First-principles data

When LaY₄ (space group I4/m) is calculated with r2SCAN, the largest sphere-integrated spin magnetic moment is 0.19 μ_B.

We ran r2SCAN on Sr₂RhSn₈ (space group P4/mmm) and found that its interband part of Im ε(ω) at a photon energy of 3 eV is 11 and its interband part of Im ε(ω) at a photon energy of 5 eV is 5.3.

When Mg3TaPt4 (space group P4/mmm) is calculated with r2SCAN, the avg. Bader vol. (Mg) is 5.2 Å³, the avg. Bader vol. (Ta) is 13.2 Å³ and the avg. Bader vol. (Pt) is 24.2 Å³.

When Y₃In₃PaSe₈ (space group R3̄m) is calculated with r²SCAN+rVV10 shifted to the HSE06 gap, the refractive index extrapolated to infinite wavelength is 2.68, the optical dielectric constant is 7.19, the refractive index n (λ = 589 nm) is 2.93, the long-wavelength Δn is 0.074, the optical birefringence at 589 nm is 0.154 and the energy at which direct absorption first reaches 1 per micrometre is 1.63 eV.

In the lab, La2Mo3O12 (crystalline La2Mo3O12 with isolated MoO4 tetrahedra, C2/c) shows a band gap of 3.6 eV (powder, diffuse reflectance). We ran HSE06 on La₂Mo₃O₁₂ (space group P4̄2₁m) and found that its computed E_g^dir is 5.21 eV and its bandgap calculated with spin–orbit coupling (SOC) is 5.20 eV.

We ran r2SCAN on V6Cr5Mn (space group Immm) and found that its average Bader charge of V is 0.49 e, its average Bader charge of Cr is -0.42 e and its average Bader charge of Mn is -0.84 e.

When barium bromapatite (Ba₅(PO₄)₃Br) is calculated with r2SCAN, the 5p-projected electron count per Ba site in the occupied bands is 5.9, the Ba 5p-band center vs. VBM (occupied states) is -10.28 eV, the 3p-projected electron count per P site in the occupied bands is 1.1, the P 3p-band center vs. VBM (occupied states) is -4.40 eV, the 2p-projected electron count per O site in the occupied bands is 5.2 and the O 2p-band center vs. VBM (occupied states) is -2.14 eV.

We ran r²SCAN+rVV10 on La₅SiTe₄ (space group I4/m) and found that its absorption cross section per unit volume of a small sphere in water from 400 to 700 nm is 14 μm²/μm³ and its absorption cross section per unit volume of a small sphere in water from 700 to 1350 nm is 16 μm²/μm³.